Compound	Symmetry	experiment	Theory	Remark	Energy of formation [eV per atom]
C2 Hf1 Mo1	No. 123	-	DFT-r2SCAN	doubtful: it includes the strain energy of another functional's geometry	-0.51
Ag4 S2 Se2 Sn1	No. 113	-	SevenNet-0 (machine-learned potential)	-	-0.10
B2 GaRu	Pm-3m	formation enthalpy -70.8 kJ/mol, or -0.3669 eV/atom (powder, high-temperature direct synthesis calorimetry)	MACE-MPA-0 (machine-learned potential)	-	-0.30
B1 In1 N3 Sc1	No. 156	-	DFT (LDA)	-	-0.54
Al1 In1 N2	No. 160	-	PET-OMat-S (machine-learned potential)	-	-0.59
C1 N4 Ta2 V3	No. 139	-	PET-MAD-S 1.6 (machine-learned potential)	-	-1.02
scandium orthoniobate	No. 4	-	DFT-r2SCAN	doubtful: it includes the strain energy of another functional's geometry	-3.38
InGa3Al2P6	Cm	-	DFT-PBE	-	-0.44
Hf3 N8 Sn3	No. 166	-	DFT-PBEsol	-	-0.85
F3 Hg1 Sr1	No. 161	-	SevenNet-l3i5 (machine-learned potential)	-	-2.67
Cu4 Ga3 In1 O8	No. 164	-	SevenNet-l3i5 (machine-learned potential)	-	-1.25
Tl6GaSb	P-6m2	-	rev-vdW-DF2	doubtful: it includes the strain energy of another functional's geometry	0.04